Computed values

Compound	Symmetry	Case	Method	Vacuum work function [eV]	measured
WGe2	I4/mmm	(110) surface, 9.4 Å film	PBEsol	4.47	-
NaPtInPb	F-43m	(110) surface, 7.3 Å film	PBEsol	3.17	-
B2 cobalt aluminide	Pm-3m	(110) face, 12.0 Å thick film	PBE	4.67	-
Zr3C2N	P-31m	(10-10) face, 4.9 Å thick film	PBEsol	3.25	-
W2MoTaN4	P3m1	(11-20) surface, 7.2 Å film	PBE	4.32	-
aluminum antimonide	Cmcm	(110) face, 8.4 Å thick film	PBEsol	4.86	AlSb (phase not stated): work function 4.86 eV (single crystal, (110) face, n-type)
bcc niobium metal	-	(110) face, 14.0 Å thick film	PBE	4.51	work function 4.63 eV ((110) face)
Fe2SeTe	P-6m2	(11-20) face, 8.0 Å thick film	PBE	4.89	-
W2GeSi3	Amm2	(010) face, 9.1 Å thick film	PBEsol	4.44	-
scandium monoselenide	-	(001) surface slab, ~8 Å thick	PBEsol	3.04	-
IrSi2	Fm-3m	(111) face, 9.8 Å thick film	r2SCAN	5.22	-
anti-K2NiF4-type Bi2Ca4O	-	(100) face, 11.8 Å thick film	r2SCAN	3.17	-
NiB	Cmcm	(001) surface, 7.4 Å film	r2SCAN	5.24	-
L1₁-ordered CuPt	-	(10-10) face, 4.7 Å thick film	PBEsol	5.35	-
AlIn2Sc2N5	C2/m	(100) face, 4.6 Å thick film	PBEsol	4.97	-
WMoTe4	-	2D form	PBE	4.51	-